1. PbSSeSn (space group Amm2), +0.8% [100] uniaxial strain: vdW-DF-C09 computed electronic band gap 0.60 eV
2. YGa$_{2}$ intermetallic (space group P6/mmm): GGA-PBEsol E$_{f}$ -0.72 eV per atom [measured: formation enthalpy = -204.3 kJ/mol (powder, high-temperature direct synthesis calorimetry)]